Simulation summary

Crystal	Symmetry	Case	Method	Remark	Result	experimental value
CaPt2ZnSn	#129	-	DFT (PBEsol)	-	density of states within about 0.2 eV of the Fermi energy 0.448 states/eV per atom	-
BaNiS2O8	#148	on the lattice of BaNiSe2O8	MS0	-	net magnetic moment μ 0.17 μ_B/atom	-
CdTiN2	#156	-	PET-OMat-S (machine-learned potential)	-	formation energy -0.58 eV/atom	-
KNi2Sb2P2	#71	+3% shear strain between [010] and [001]	r2SCAN meta-GGA	-	density of states within about 0.2 eV of the Fermi energy 0.404 states/eV per atom; energy difference ΔE with respect to the unstrained lattice 1.330 meV/atom; shear stress τ 0.583 GPa	-
delafossite LaCuO2	#166	+1.6% biaxial strain in the (10-10) plane, other dimensions held	DD-r2SCANH+SOC	-	theoretical energy band gap 4.54 eV	-
delafossite CuAlO2	R-3m	-2% uniaxial strain along [0001]	r2SCAN meta-GGA	-	theoretical smallest direct gap 2.913 eV	-
YNi4Ga2Al	R-3m	-	SevenNet-0 (machine-learned potential)	-	mean atomic volume 14.6 Å³/atom	-
La3Ni4Ga2	#12	+1.6% biaxial strain in the (100) plane, other dimensions held	rMS-RPBEl	-	theoretical energy band gap 0.00 eV	-
Ba2In7Sn	P-4m2	at 2 GPa	DFT (PBEsol)	-	mean atomic volume 28.2 Å³/atom	-
ScTaFeGe2	#12	-	MACE-MPA-0 (machine-learned potential)	-	modulus of rigidity (Hill average) 62.29 GPa; aggregate Young's modulus Y (VRH) 165.4 GPa; isotropic Poisson ratio (VRH) 0.328; longitudinal sound speed in the polycrystalline material 5.215 km s⁻¹; isotropic aggregate VS 2.641 km s⁻¹; elastic Debye temperature θD 350.7 K	-
PbSnHg2Se4	R3m	-	r2SCAN meta-GGA	-	D_calc 8.367 g/cm³; average distance from each atom to its closest neighbor 2.929 Å; a-axis length 4.195 Å; unit-cell parameter c 40.74 Å; Hg-site bond length averaged over the 6 nearest neighbours 2.915 Å	-
Nb3Co2NiSi3	#156	+1% uniaxial strain along [0001]	DFT (PBEsol)	-	R at 589 nm 53.58 %; refractive index at 589 nm 4.884; imaginary part of the refractive index at 589 nm 2.732; refractive index at 193 nm 1.452; imaginary part of the refractive index at 193 nm 2.624	-
Pb4O2TeSe	Amm2	-	DFT (PBEsol)	doubtful: the gap is so narrow that the bands may be inverted	harmonic average of the effective mass of holes over crystal directions 0.404 m0	-
Mg3Cd2HgSe6	P3m1	at 8 GPa	ωB97X	-	theoretical energy band gap 6.34 eV	-
Ce3LuTe2SeS	Pm	-	DFT-LDA	-	net magnetic moment μ 0.33 μ_B/atom	-
Ba2ScBiN6	#123	-	HSE06 hybrid DFT	-	mean atomic volume 15.9 Å³/atom	-
Na3BiSe4	#12	on the lattice of Ag3BiSe4	DFT (PBEsol)	-	density of states within about 0.2 eV of the Fermi energy 0.857 states/eV per atom	-
Cs2AuBi	#63	-1.5% biaxial strain in the (100) plane	HSE06 hybrid DFT	-	longest Bi–neighbour distance in the first coordination sphere 2.741 Å; relative change in the (100) interplanar spacing 0.767 %	-
NiAs-type aluminum arsenide	-	-	HSE06 hybrid DFT	-	mean atomic volume 18.0 Å³/atom	AlAs (F-43m): volume = 22.67 Å³/atom (diffraction)
Y3InAlN5	#160	-	DFT (PBEsol)	-	theoretical energy band gap 0.94 eV	-
carbon diselenide (CSe2)	#164	-	r2SCAN meta-GGA	doubtful: it includes the strain energy of another functional's geometry	E − E(P42/mnm) 823.2 meV/atom	-
AgCu8	#162	+1% uniaxial strain along [1-100]	r2SCAN meta-GGA	doubtful: the k-mesh, or the interpolation on it, may be too coarse	density of states within about 0.2 eV of the Fermi energy 0.253 states/eV per atom	-
Zn5HgTe6	P1	-	r2SCAN meta-GGA	-	median of the optical transition energies 3.502 eV	-
wurtzite gallium(III) arsenide	#186	+1.5% biaxial strain in the (11-20) plane	HSE06 hybrid DFT	-	mean atomic volume 23.4 Å³/atom	unstrained GaAs (F-43m): volume = 22.59 Å³/atom (diffraction)
Cr3Fe	#223	-	DFT-LDA	doubtful	lowest q = 0 optical phonon frequency ν_opt (minus sign if imaginary) 154.1 cm-1	-
Ti3Se5	#15	+3.6% uniaxial strain along [010]	PET-OMat-S (machine-learned potential)	-	energy difference ΔE with respect to the unstrained lattice 8.009 meV/atom; tension-positive uniaxial stress 3.423 GPa	-
WTi3S4Se4	#160	-	r2SCAN meta-GGA	-	R at 589 nm 33.19 %; refractive index at 589 nm 2.435; imaginary part of the refractive index at 589 nm 1.667; refractive index at 193 nm 1.478; imaginary part of the refractive index at 193 nm 1.798	-
Ga2B4N3As3	#38	-	r2SCAN+D3(BJ)	-	electron effective mass 0.46 m0	-
scandium tantalate (ScTaO4)	#1	-	r2SCAN meta-GGA	-	formation energy -3.47 eV/atom	-
HfTiRuCo	#99	-	r2SCAN meta-GGA	-	a-axis length 3.124 Å; unit-cell parameter c 6.097 Å; D_calc 10.78 g/cm³; average distance from each atom to its closest neighbor 2.652 Å	-
Co2BiSbO6	#148	no spin	optB88-vdW	doubtful: it includes the strain energy of another functional's geometry	E − E(FM start) -25.31 meV per Co atom	-
ordered W1.5Mo0.5Si	#42	-2% uniaxial strain along [100]	r2SCAN meta-GGA	-	mean atomic volume 14.3 Å³/atom	-